{"compound": "Cu2Nb", "space_group": "#71", "method": "r2SCAN meta-GGA", "lowest zone-center optical phonon frequency (negative if imaginary) [cm-1]": 123.2}
{"compound": "Mo3VTa2", "space_group": "#123", "system": "cell parameters taken from Ta2NbMo3", "method": "GGA-PBEsol", "electronic DOS in a window of about ±0.2 eV centered on the Fermi energy [states/eV per atom]": 0.755, "orientationally averaged unscreened plasma frequency [eV]": 7.407, "basal-plane Drude plasma energy ħω_p [eV]": 7.619, "c-axis Drude plasma frequency [eV]": 6.962, "direction-averaged ρλ [10⁻¹⁶ Ω m²]": 6.982, "product of resistivity and electron mean free path in the ab plane [10⁻¹⁶ Ω m²]": 6.640}
{"compound": "Cd5SSe3Te", "space_group": "#160", "method": "HSE06 hybrid DFT", "cell volume per atom [Å³ per atom]": 29}
{"compound": "As2S3", "space_group": "Pnma", "method": "HSE06+D3(BJ)", "E_f [eV per atom]": -0.2, "experiment": "As2S3 (P21/c): formation enthalpy = -92 kJ/mol (with the value derived for the crystal, at 298 K, by fluorine combustion calorimetry)"}
{"compound": "ScBe5", "space_group": "#191", "method": "GGA-PBEsol", "electronic DOS in a window of about ±0.2 eV centered on the Fermi energy [states/eV per atom]": 0.281, "orientationally averaged unscreened plasma frequency [eV]": 5.120, "basal-plane Drude plasma energy ħω_p [eV]": 5.060, "c-axis Drude plasma frequency [eV]": 5.238, "direction-averaged ρλ [10⁻¹⁶ Ω m²]": 11.77, "product of resistivity and electron mean free path in the ab plane [10⁻¹⁶ Ω m²]": 11.79}
{"compound": "Ir3Mg", "space_group": "#44", "system": "under an applied pressure of 6 GPa", "method": "SCAN", "cell volume per atom [Å³ per atom]": 14}
{"compound": "ZnCrF6", "space_group": "R-3", "method": "vdW-DF-C09", "maximum site-projected spin moment [μ_B]": 1.841}
{"compound": "KNa2Au3P2", "space_group": "R-3m", "method": "GGA-PBEsol", "remark": "without LO-TO splitting", "highest-frequency Γ mode without LO–TO splitting [cm-1]": 357}